Simulation summary

We ran SevenNet-l3i5 (machine-learned potential) on CaSnS2 (space group P4/mmm) (remark: without LO-TO splitting) and found that its highest zone-center phonon frequency is 203 cm-1. We ran HSE06 hybrid DFT on CuAuSrSi2 (space group I-4m2) (ε_[001] = +1.6%, uniaxial) (remark: without LO-TO splitting) and found that its highest zone-center phonon frequency is 362 cm-1. We ran DFT (PBEsol) on Ga3Mg6Si2Ge (space group C2) (ε_biax = -1.6% in the (001) plane) (remark: without LO-TO splitting) and found that its highest zone-center phonon frequency is 347 cm-1. We ran SG4 on RuPdSi2 (space group P4/mmm) (remark: without LO-TO splitting) and found that its highest zone-center phonon frequency is 409 cm-1. We ran MACE-MPA-0 (machine-learned potential) on Al2RhV5 (space group P-4m2) (remark: without LO-TO splitting) and found that its highest zone-center phonon frequency is 329 cm-1. We ran PET-OMAD-S (machine-learned potential) on Ir2CuAl4 (space group R-3m) (remark: without LO-TO splitting) and found that its highest zone-center phonon frequency is 359 cm-1. We ran DFT (PBEsol) on ZnRu2Sc3 (space group P4/mmm) (remark: without LO-TO splitting) and found that its highest zone-center phonon frequency is 311 cm-1. When PbSnSi (space group P3m1) (constrained to the SnGeSi lattice) is calculated with HSE06 hybrid DFT (remark: without LO-TO splitting), the highest zone-center phonon frequency is 532 cm-1. We ran DFT (PBEsol) on NaYSeTe (space group I212121) (+1.6% biaxial strain in the (001) plane) (remark: without LO-TO splitting) and found that its highest zone-center phonon frequency is 224 cm-1. When orthorhombic germanium(II) sulfide (space group Pnma) (+1.5% [010]/[100] shear strain) is calculated with r2SCAN+rVV10 (remark: without LO-TO splitting), the highest zone-center phonon frequency is 338 cm-1. We ran r2SCAN meta-GGA on PbSn3Cs4Sb4 (space group P3m1) (ε_biax = -0.8% in the (10-10) plane) (remark: without LO-TO splitting) and found that its highest zone-center phonon frequency is 161 cm-1. When In5Ga2As7 (space group I-4m2) is calculated with PET-OMAD-S (machine-learned potential) (remark: without LO-TO splitting), the highest zone-center phonon frequency is 245 cm-1. When InSc2Y3N6 (space group P3m1) is calculated with DFT (PBEsol) (remark: without LO-TO splitting), the highest zone-center phonon frequency is 591 cm-1. When Hg2Mg3O5 (space group C2/m) is calculated with PET-OMat-S (machine-learned potential) (remark: without LO-TO splitting), the highest zone-center phonon frequency is 496 cm-1. When AlB2-type CrB2 (space group P6/mmm) (+0.75% biaxial strain in the (11-20) plane) is calculated with MACE-MPA-0 (machine-learned potential) (remark: without LO-TO splitting), the highest zone-center phonon frequency is 913 cm-1. When Pt2Mo (space group Immm) (ε_biax = -1.6% in the (100) plane) is calculated with HSE06 hybrid DFT (remark: without LO-TO splitting), the highest zone-center phonon frequency is 202 cm-1. When magnesium tin nitride (space group Cm) is calculated with DFT (PBEsol) (remark: without LO-TO splitting), the highest zone-center phonon frequency is 659 cm-1. When delafossite silver aluminium oxide (space group R-3m) (12 GPa) is calculated with PET-OMAD-S (machine-learned potential) (remark: without LO-TO splitting), the highest zone-center phonon frequency is 742 cm-1. In experiments on AgAlO2 (3-layer polytype, R-3m) at ambient pressure, the highest zone-centre phonon is 711 cm⁻¹ (powder, Raman). When SnGe3C2 (space group P3m1) is calculated with HSE06 hybrid DFT (remark: without LO-TO splitting), the highest zone-center phonon frequency is 681 cm-1. We ran PET-OMAD-S (machine-learned potential) on PtAg7 (space group Fm-3m) (remark: without LO-TO splitting) and found that its highest zone-center phonon frequency is 187 cm-1. When K2CdSnS4 (space group I-4) (at 1 GPa) is calculated with DFT (PBEsol) (remark: without LO-TO splitting), the highest zone-center phonon frequency is 355 cm-1. When In2C3N6 (space group C2/m) is calculated with DFT (PBEsol) (remark: without LO-TO splitting), the highest zone-center phonon frequency is 2097 cm-1. When AgCo2Ru (space group P3m1) is calculated with DFT (PBEsol) (remark: without LO-TO splitting), the highest zone-center phonon frequency is 313 cm-1. We ran HSE06 hybrid DFT on Pb4CdSTe4 (space group R-3m) (+1.6% biaxial strain in the (0001) plane) (remark: without LO-TO splitting) and found that its highest zone-center phonon frequency is 185 cm-1.